Simulation summary

[DFT-PBE] NaRb3H4 (space group Pmmm), uniaxially strained by +1% along [010] (remark: doubtful): harmonic mean of the directional hole effective masses = 0.876 m0
[DFT-PBE] SiC (space group P3m1), -0.75% biaxial strain in the (0001) plane: lattice parameter along the a axis = 3.071 Å, lattice parameter c = 12.68 Å, density ρ = 3.215 g/cm³, average nearest-neighbor distance = 1.884 Å, shortest bond length from Si to its first coordination sphere = 1.883 Å, d_max from Si to its first coordination shell = 1.902 Å [lab value: unstrained SiC (phase not stated): density 3.17 g/cm³ (298 K, synthetic)]
[DFT-PBEsol] rock-salt CdTe (remark: without LO-TO splitting): highest-frequency Γ mode without LO–TO splitting = 85 cm-1 [lab value: CdTe (F-43m): highest zone-centre phonon 141 cm⁻¹ (Raman scattering)]
[MACE-MPA-0+D3(BJ) (machine-learned potential)] CSiO4 (space group C2): lowest zone-centre optic mode frequency (negative when imaginary) = -90.66 cm-1
[DFT (LDA)] FeCo2NiB4 (space group Pm), (010) in-plane biaxial strain of +2%: theoretical E_gap = 0.0 eV
[BLYP] cuprite (Cu2O), (001) in-plane biaxial strain of +0.75%: atomic volume = 14 Å³ per atom [lab value: unstrained Cu2O (Pn-3m): volume 12.96 Å³/atom (diffraction)]
[PET-OMAD-S+D3(BJ) (machine-learned potential)] Al2SeS (space group P-6m2), (0001) in-plane biaxial strain of -0.75%: lowest zone-centre optic mode frequency (negative when imaginary) = -89.87 cm-1
[DFT-PBE] MnRh6Co (space group P-6m2), uniaxially strained by -3.6% along [1-100]: atomic volume = 13 Å³ per atom
[AM05] Hf2Pt2Se3S5, atomically thin sheet, +1.5% in-plane biaxial strain: ionization potential (IP) = 5.8 eV
[DFT (LDA)] NiCu3 (space group Pmmm): Fermi velocity averaged over the Fermi surface = 5.024 10⁵ m/s
[PBE+U] K2MnNiF7 (space group Imma): magnetization M = 0.2 μ_B/atom
[HSE06@PBE] BiSbTe3, atomically thin sheet, -1.5% in-plane uniaxial strain perpendicular to the shortest lattice vector: electron affinity (EA) = 4.0 eV
[DFT (LDA)] AgCuAl2 (space group P4mm), constrained to the AgCuIn2 lattice: electronic density of states near the Fermi level (within about 0.2 eV) = 0.425 states/eV per atom
[hybrid DFT (HSE06)] PbCdSTe (space group R3m): theoretical E_gap = 0.8 eV
[DFT-PBE] B6P (space group R-3m), 1.5 GPa: lattice parameter along the a axis = 5.979 Å, lattice parameter c = 11.82 Å, density ρ = 2.610 g/cm³, average nearest-neighbor distance = 1.764 Å, shortest bond length from B to its first coordination sphere = 1.734 Å, d_max from B to its first coordination shell = 1.912 Å [lab value: B6P (boron carbide type, R-3m) at ambient pressure: density 2.599 g/cm³ (300 K, pycnometric); B6P (rhombohedral, R-3m) at ambient pressure: a = 5.984, c = 11.85 Å (hexagonal axes)]
[DFT-PBEsol] CaF2-type NiSi2 (remark: without LO-TO splitting): highest-frequency Γ mode without LO–TO splitting = 330 cm-1
[DFT-PBEsol] Ga3Al3P2As4 (space group P3m1): harmonic mean of the directional hole effective masses = 0.194 m0
[PET-OMAD-S (machine-learned potential)] Cd4Rh2HgSi (space group R3m) (remark: without LO-TO splitting): highest-frequency Γ mode without LO–TO splitting = 334 cm-1
[DFT-PBE] Ta2W3MoN6 (space group P3m1), (11-20) in-plane biaxial strain of +2%: lattice parameter along the a axis = 3.042 Å, lattice parameter c = 19.20 Å, density ρ = 12.09 g/cm³, average nearest-neighbor distance = 2.012 Å, shortest bond length from W to its first coordination sphere = 1.986 Å, d_max from W to its first coordination shell = 2.125 Å
[PET-MAD-S 1.6 (machine-learned potential)] PdPtGe (space group Amm2): lowest zone-centre optic mode frequency (negative when imaginary) = 40.21 cm-1
[hybrid DFT (HSE06)] TiMnS4 (space group P21/c): theoretical E_gap = 0.0 eV
[PBE+D3(BJ)] bulk Janus 3R-MoSSe, (0001) in-plane biaxial strain of -2%: atomic volume = 18 Å³ per atom
[vdW-DF2] SnReS4 (space group P3m1), at 1.5 GPa: electronic density of states near the Fermi level (within about 0.2 eV) = 0.435 states/eV per atom, spin polarization ratio near the Fermi energy = 70.79 %, largest atomic spin magnetic moment = 0.733 Bohr magnetons
[DFT-PBE] NaLiCo2O4 (space group Pmm2), ε = -2.4% along [001], all other strain components zero (remark: doubtful): electronic density of states near the Fermi level (within about 0.2 eV) = 0.403 states/eV per atom